Computed values

At the PET-MAD-S 1.6 (machine-learned potential) level, Mo<sub>2</sub>N (space group P4<sub>2</sub>/mnm) shows a volume of 12 Å^3/atom. In the lab, Mo2N (I41/amd) shows a volume of 11.76 Å³/atom (diffraction). At the Stillinger-Weber (force field) level, wurtzite ZnSe (space group P6<sub>3</sub>mc) (uniaxial strain ∥ [11-20]: -1.5%) shows a volume of 23 Å^3/atom. Experimentally, unstrained ZnSe (P63mc) has a volume of 22.39 Å³/atom (diffraction). According to hybrid DFT (HSE06), FeIr<sub>4</sub>In<sub>3</sub> (space group P4/mmm) (+2.4% (001) biaxial strain) has a theoretical E<sub>gap</sub> of 0.0 eV. At the optPBE-vdW level, CaAg2Se4 (space group I41/a) shows a formation energy from the elements of -0.5 eV per atom.